Simulation summary

NaCl-type ScAs by GGA-PBEsol => electron-phonon mass enhancement parameter λ 0.118, electronic MFP λ$_e$ (T = 300 K) 27.72 nm
GaRuLa (P4/nmm, #129) by GGA-PBEsol => minimum optical phonon frequency ω$_{min}$ at the Γ point (imaginary modes negative) 76.52 1/cm, phonon-limited basal-plane resistivity at room temperature 52.08 micro-ohm cm, ρ$_{ph}$(300 K) along c 54.17 micro-ohm cm, electron-phonon mass enhancement parameter λ 0.308, electronic MFP λ$_e$ (T = 300 K) 6.019 nm
rock-salt RbI by DFT-LDA => VRH Poisson's ratio 0.314, isotropic aggregate V$_P$ 2.425 km s⁻¹, shear sound speed (polycrystalline) 1.263 km s⁻¹, Debye temperature derived from elastic moduli 118.5 K; vs experimental value: Poisson's ratio 0.298 (rock salt, 300 K, Hill average of measured single-crystal constants, ultrasonic pulse), longitudinal speed of sound 2.245 km/s (298 K), transverse speed of sound 1.2 km/s (at 298 K), Debye temperature 119 K
alpha-Pt$_2$Si, (001)-plane biaxial strain: +1%, cell clamped out of plane by GGA-PBEsol => phonon-limited basal-plane resistivity at room temperature 5.124 micro-ohm cm, ρ$_{ph}$(300 K) along c 3.838 micro-ohm cm, electron-phonon mass enhancement parameter λ 0.281, electronic MFP λ$_e$ (T = 300 K) 33.66 nm; vs experimental value: Pt2Si (I4/mmm): resistivity 35.2 μΩ cm (film, 295 K, four-point probe)